First-principles data

- Ba2 La1 Nb1 O6(010) slab (C2/m, No. 12), t_film = 6.1 Å: DFT (PBEsol) electron affinity 2.27 eV
- Sb2 Se1 Te2(010) slab (C2/m, No. 12), t_film = 4.2 Å: DFT (PBEsol) electron affinity 3.59 eV
- F2 Pb1(001) slab (P2_12_12_1, No. 19), t_film = 16.1 Å: HSEsol electron affinity 2.14 eV
- quartz (SiO2) (P3_221, No. 154), (0001) face, t_film = 7.4 Å: HSE06@PBE electron affinity 4.42 eV [observed: SiO2 (amorphous): electron affinity 0.9 eV (300 K, approximate)]
- Pt1 S2 Se2 Sn1, 2D form: DFT (LDA) electron affinity 5.01 eV
- Cl6 Mg2 Zn1 (C2/m, No. 12), 2D form, 1-layer-thick film: PBE+D3(BJ) electron affinity 2.97 eV
- In3 P1 Sb2(100) slab (I-4m2, No. 119), t_film = 9.1 Å: DFT (PBE) electron affinity 4.13 eV
- Bi2 Te3 (R-3m, No. 166), 2D form, 1-layer-thick film: PBE+D3(BJ) electron affinity 4.32 eV [observed: Bi2 Te3 (R-3m): electron affinity 5.2 eV]
- Bi1 F4 Na1(11-20) slab (R-3m, No. 166), t_film = 4.0 Å: HSE06@PBE electron affinity 1.94 eV
- As4Se5S, sheet: DFT (LDA) (remark: doubtful: it relaxed to a cell whose proportions differ from the given one's by over 8%) electron affinity 3.81 eV
- Al1 As2 Ga1(010) slab (Cm, No. 8), t_film = 10.0 Å: DFT (PBE) electron affinity 3.88 eV
- zinc blende InAs(110) slab, t_film = 12.9 Å: DFT (PBEsol) electron affinity 4.32 eV [observed: electron affinity 4.9 eV (single crystal, (110) face, photoelectric threshold minus gap)]
- alpha-Bi2O3(010) slab, t_film = 12.1 Å: HSE06@PBE electron affinity 2.67 eV
- Al7 Ga1 S4 Se2 Te2, 2D form: DFT (r2SCAN) electron affinity 3.80 eV
- F1 N1 Sr2, (11-20) surface slab, slab thickness ca. 8 Å, Miller indices {110} in the underlying cubic lattice, Br substitution at the outermost F positions: hybrid DFT (HSE06) electron affinity 1.73 eV
- Ge2 Se2 Sn1 Te1(11-20) slab (P3m1, No. 156), t_film = 8.3 Å: DFT (r2SCAN) electron affinity 4.06 eV
- F3 Y1(10-10) slab (P-3m1, No. 164), t_film = 6.8 Å: DFT (PBEsol) electron affinity 1.77 eV
- Ge2Sb4Se3Te5 (Cm), sheet, 2 layers: DFT (LDA) (remark: doubtful) electron affinity 5.83 eV
- B1 N1 (Fmm2, No. 42), 2D form, 1-layer-thick film: DFT (r2SCAN) electron affinity 0.80 eV [observed: B1 N1 (cubic, F-43m): electron affinity -0.3 eV]
- Al2 S1 Se1, 2D form: DFT (PBEsol) (remark: doubtful) electron affinity 3.62 eV
- Bi1 Sb1 Se3(100) slab (Pnma, No. 62), t_film = 17.4 Å: HSE06@PBE electron affinity 4.23 eV
- As2 In3 P1(11-20) slab (P3m1, No. 156), t_film = 8.6 Å: PBE+D3(BJ) electron affinity 3.92 eV
- wurtzite GaN (P63mc), (10-10) surface, 8.3 Å film: r2SCAN+rVV10 electron affinity 3.96 eV [observed: electron affinity 4.06 eV ((10-10) face, scanning tunnelling spectroscopy in vacuum)]
- Ca1 Cd2 P2(11-20) slab (P-3m1, No. 164), t_film = 8.6 Å: PBEsol+D3(BJ) electron affinity 3.65 eV